Within DFT-HSE06, trigonal CsK$_2$I$_3$ [P$\bar{3}$m1, no. 164] is found to have an a of 5.195 angstrom, a lattice constant c of 12.82 angstrom, a mass density of 3.279 g cm⁻³ and a mean nearest-neighbour distance of 3.644 angstrom.
cubic W$_2$ZnO$_4$ [Fd$\bar{3}$m, no. 227] was studied in DFT-r2SCAN, where its a equals 8.523 angstrom, its mass density equals 10.66 g cm⁻³ and its mean nearest-neighbour distance equals 1.936 angstrom.
Within DFT-r2SCAN, V4C [I41/amd] is found to have an a of 6.557 angstrom, a lattice constant c of 5.484 angstrom, a mass density of 6.079 g cm⁻³ and a mean nearest-neighbour distance of 2.032 angstrom.
hexagonal ordered GaTe$_{0.5}$S$_{0.5}$ [P6$_3$mc, no. 186] (biaxially strained by +1.6% in the (0001) plane) was studied in HSE06+D3, where its a equals 3.906 angstrom, its lattice constant c equals 16.57 angstrom, its mass density equals 4.538 g cm⁻³, its mean nearest-neighbour distance equals 2.485 angstrom, its minimum first-shell distance around Te equals 2.615 angstrom and its distance from tellurium to the furthest atom in its first coordination sphere equals 2.615 angstrom.
trigonal ScGaAlN$_3$ [P3m1, no. 156] was studied in DFT-r2SCAN, where its a equals 3.026 angstrom, its lattice constant c equals 7.346 angstrom, its mass density equals 5.234 g cm⁻³, its mean nearest-neighbour distance equals 2.109 angstrom, its minimum first-shell distance around Al equals 2.080 angstrom and its distance from aluminum to the furthest atom in its first coordination sphere equals 2.082 angstrom.
Within DFT-HSE06, monoclinic InGaS$_2$Se [Cm, no. 8] is found to have an a of 3.834 angstrom, a b-axis length of 5.599 angstrom, a lattice constant c of 6.859 angstrom, a mass density of 4.250 g cm⁻³, a mean nearest-neighbour distance of 2.366 angstrom and a mean interatomic distance between indium and its 4 nearest neighbouring atoms of 2.506 angstrom.
Within DFT-r2SCAN, AgInI4 [I-4] (at 3 GPa) is found to have an a of 6.044 angstrom, a lattice constant c of 11.70 angstrom, a mass density of 5.675 g cm⁻³ and a mean nearest-neighbour distance of 2.732 angstrom.
rhombohedral ordered In$_{0.2}$Ga$_{0.8}$As$_{0.4}$Sb$_{0.6}$ [R3m, no. 160] (uniaxial strain ε = -1.5% along [0001]) was studied in DFT-r2SCAN, where its a equals 4.285 angstrom, its lattice constant c equals 51.51 angstrom, its mass density equals 5.528 g cm⁻³, its mean nearest-neighbour distance equals 2.552 angstrom, its minimum first-shell distance around In equals 2.625 angstrom and its distance from indium to the furthest atom in its first coordination sphere equals 2.810 angstrom.
Within DFT-HSE06, MgHgO2 [R-3m] (at 8 GPa) is found to have an a of 3.115 angstrom, a lattice constant c of 17.92 angstrom, a mass density of 8.498 g cm⁻³, a mean nearest-neighbour distance of 1.990 angstrom and a volume change of -6.986 %.
Within DFT-PBEsol, hexagonal TiGaB [P$\bar{6}$m2, no. 187] (biaxially strained by +0.5% in the (0001) plane) is found to have an a of 3.538 angstrom, a lattice constant c of 3.327 angstrom, a mass density of 5.912 g cm⁻³, a mean nearest-neighbour distance of 2.240 angstrom, a minimum first-shell distance around Ti of 2.634 angstrom and a distance from titanium to the furthest atom in its first coordination sphere of 2.634 angstrom.
Within DFT-r2SCAN, PbSe2 [I4/mcm] (at 1.5 GPa) is found to have an a of 6.427 angstrom, a lattice constant c of 7.707 angstrom, a mass density of 7.618 g cm⁻³, a mean nearest-neighbour distance of 2.637 angstrom, a minimum first-shell distance around Pb of 3.171 angstrom and a distance from lead to the furthest atom in its first coordination sphere of 3.171 angstrom. In the lab, PbSe2 (I4/mcm) at ambient pressure shows a = 6.427, c = 7.703 Å (powder X-ray diffraction).
trigonal TiTa$_2$V$_3$C$_3$ [P3m1, no. 156] was studied in DFT-r2SCAN, where its a equals 2.992 angstrom, its lattice constant c equals 14.16 angstrom, its mass density equals 9.055 g cm⁻³ and its mean nearest-neighbour distance equals 2.079 angstrom.
Within DFT-HSE06, Ca6S5 [C2/m] is found to have an a of 6.959 angstrom, a b-axis length of 12.05 angstrom, a lattice constant c of 6.960 angstrom, a mass density of 2.419 g cm⁻³, a mean nearest-neighbour distance of 2.841 angstrom and a conventional unit cell angle β of 109.5 deg.
CaLaPd2As2 [C2/m] was studied in DFT-r2SCAN, where its a equals 7.475 angstrom, its b-axis length equals 4.310 angstrom, its lattice constant c equals 8.144 angstrom, its mass density equals 6.857 g cm⁻³, its mean nearest-neighbour distance equals 2.723 angstrom and its mean interatomic distance between calcium and its 12 nearest neighbouring atoms equals 3.195 angstrom.
monoclinic ordered In$_{0.5}$Ga$_{0.5}$P [C2/m, no. 12] was studied in DFT-PBEsol, where its a equals 6.407 angstrom, its b-axis length equals 3.716 angstrom, its lattice constant c equals 6.528 angstrom, its mass density equals 5.574 g cm⁻³, its mean nearest-neighbour distance equals 2.594 angstrom and its mean interatomic distance between gallium and its 6 nearest neighbouring atoms equals 2.558 angstrom.
CaAl2O4 [P21/m] (+0.8% biaxial strain in the (001) plane) was studied in DFT-HSE06, where its a equals 5.593 angstrom, its b-axis length equals 3.797 angstrom, its lattice constant c equals 7.021 angstrom, its mass density equals 3.593 g cm⁻³, its mean nearest-neighbour distance equals 1.949 angstrom and its minimum first-shell distance around O equals 1.875 angstrom. Experimentally, CaAl2O4 (P21/m) has a = 5.556, b = 3.763, c = 7.056 Å (on the paper's own axes). Experimentally, unstrained CaAl2O4 (orthorhombic) has a density of 2.98 g/cm³ (single crystal).
tetragonal MgBi$_2$O$_6$ [P4$_2$/mnm, no. 136] was studied in DFT-r2SCAN, where its a equals 4.843 angstrom, its lattice constant c equals 9.761 angstrom, its mass density equals 7.808 g cm⁻³, its mean nearest-neighbour distance equals 2.087 angstrom, its minimum first-shell distance around Mg equals 2.079 angstrom and its distance from magnesium to the furthest atom in its first coordination sphere equals 2.086 angstrom. In experiments on MgBi2O6 (P42/mnm), a = 4.826, c = 9.719 Å (powder).
Ga2SeTe2 [Imm2] (+2% biaxial strain in the (001) plane) was studied in DFT-r2SCAN, where its a equals 4.230 angstrom, its b-axis length equals 12.46 angstrom, its lattice constant c equals 5.866 angstrom, its mass density equals 5.087 g cm⁻³, its mean nearest-neighbour distance equals 2.483 angstrom and its minimum first-shell distance around Te equals 2.660 angstrom.
Within DFT-r2SCAN, Ca2PdPtH8 [C2/m] is found to have an a of 7.900 angstrom, a b-axis length of 4.839 angstrom, a lattice constant c of 7.769 angstrom, a mass density of 5.002 g cm⁻³, a mean nearest-neighbour distance of 1.784 angstrom and a conventional unit cell angle β of 119.4 deg.
Within DFT-HSE06, AuAlSe2 [R-3m] is found to have an a of 3.759 angstrom, a lattice constant c of 22.50 angstrom, a mass density of 6.908 g cm⁻³ and a mean nearest-neighbour distance of 2.449 angstrom.
Within DFT-HSE06, trigonal Cs$_2$LiInCl$_6$ [P$\bar{3}$m1, no. 164] is found to have an a of 7.434 angstrom, a lattice constant c of 6.301 angstrom, a mass density of 3.306 g cm⁻³, a mean nearest-neighbour distance of 2.769 angstrom, a minimum first-shell distance around Cl of 2.523 angstrom and a distance from chlorine to the furthest atom in its first coordination sphere of 2.588 angstrom.
Within DFT-r2SCAN, Sr2AgAuCu2Si4 [C222] is found to have an a of 6.060 angstrom, a b-axis length of 10.14 angstrom, a lattice constant c of 6.075 angstrom, a mass density of 6.398 g cm⁻³ and a mean nearest-neighbour distance of 2.619 angstrom.
Within r²SCAN+D3(BJ), rhombohedral AlSiS [R$\bar{3}$m, no. 166] is found to have an a of 3.688 angstrom, a lattice constant c of 32.45 angstrom, a mass density of 2.271 g cm⁻³, a mean nearest-neighbour distance of 2.321 angstrom, a minimum first-shell distance around S of 2.335 angstrom and a distance from sulfur to the furthest atom in its first coordination sphere of 2.335 angstrom.
rhombohedral Ti$_4$TaV$_3$C$_4$ [R3m, no. 160] was studied in DFT-r2SCAN, where its a equals 5.970 angstrom, its lattice constant c equals 14.44 angstrom, its mass density equals 6.407 g cm⁻³ and its mean nearest-neighbour distance equals 2.055 angstrom.